First-principles data

1. rhombohedral GaZnAsS (space group R3m), keeping the CdGaAsS lattice: LDA calculated band gap 0.24 eV
2. cubic SnZr₃O₈ (space group P-43m): PBEsol formation energy -3.04 eV per atom
3. tetragonal Cd₂HgS₂Se (space group I-4m2): PBEsol (remark: without LO-TO splitting) highest zone-center phonon 273 cm⁻¹
4. CsCl-type InPd, (111)-plane biaxial strain: +2%: WC calculated band gap 0.00 eV; vs experiment: unstrained InPd (B2, Pm-3m): band gap 0 eV (a metal, no gap)
5. orthorhombic Co₅AlTa₂ (space group C222): EAM (force field) transverse speed of sound in a polycrystal 2.147 km/s, elastic Debye temperature 306.8 K
6. V2CSn (space group R-3m): SevenNet-0 (machine-learned potential) formation energy -0.41 eV per atom
7. orthorhombic Rh₂Ta (space group Cmcm): r2SCAN lowest optical phonon at the zone centre (negative if imaginary) 90.43 cm⁻¹
8. rhombohedral MoNiO₃ (space group R-3), (0001)-plane biaxial strain: -1%: r²SCAN+rVV10 magnetic moment 0.21 μB per atom
9. tetragonal Al₃Pd₂Co (space group P4/mmm): PBEsol+DMFT largest lasting moment of a d shell in the paramagnet 0.315 μB, largest instantaneous moment of a d shell 1.351 μB, mass enhancement of the quasiparticles 1.458
10. trigonal VTiN (space group P3m1): LDA formation energy -1.57 eV per atom
11. rhombohedral ordered Mg₀.₄Zn₀.₆S₀.₂Se₀.₈ (space group R3m): LDA+U electron effective mass 0.14 electron masses
12. monoclinic In₂TlSc₃Te₆ (space group C2/m): WC calculated band gap 0.00 eV
13. cubic AlNiRuTi (space group F-43m): r²SCAN+rVV10 (remark: doubtful: it includes the strain energy of another functional's geometry) formation energy -0.73 eV per atom
14. orthorhombic CuSr₂O₃ (space group Immm), -2% uniaxial deformation along [001]: HISS volume 14.2 Å³ per atom; vs experiment: unstrained CuSr2O3 (Immm): volume 14.54 Å³/atom (diffraction)
15. tetragonal Al₃InGd (space group I4mm): HSE06 (remark: not the ground state) volume 21.6 Å³ per atom
16. rhombohedral ordered Sn₀.₁₂₅Si₀.₈₇₅ (space group R3m): PBEsol lowest optical phonon at the zone centre (negative if imaginary) 58.48 cm⁻¹, mean lattice thermal conductivity at 300 K 36.26 W/(m K), lattice thermal conductivity across the c axis at 300 K 47.44 W/(m K), mean lattice thermal conductivity at 300 K with a single isotope of each element 39.47 W/(m K)